r2SCAN+D4 gives orthorhombic YSe5 (#63) a formation energy of -0.7 eV/atom.

r2SCAN+rVV10 predicts that cubic CaCd7Te8 (#216) has a formation energy of -0.6 eV/atom.

r²SCAN predicts that rhombohedral NaSc3Se4 (#166) has a formation energy of -1.8 eV/atom.

r²SCAN gives monoclinic Pd2Au7 (#12) a formation energy of -0.1 eV/atom.

Measurements on CaCO3 (R-3c) find a formation enthalpy of -1207 kJ/mol (marble (calcite), 298 K). r2SCAN+rVV10 gives calcite CaCO3 (#167) a formation energy of -2.5 eV/atom.

PBEsol gives Bi2Ru2O7 (Fd-3m) a formation energy of -1.2 eV/atom.

r2SCAN+rVV10 gives GeSi2S6 (C2/c) a formation energy of -0.6 eV/atom.

In the lab, Ca2Nb2O7 (P21) shows a formation enthalpy of -3346 kJ/mol, or -3.153 eV/atom (298.15 K). r²SCAN gives cubic Ca2Nb2O7 (#227) a formation energy of -3.2 eV/atom.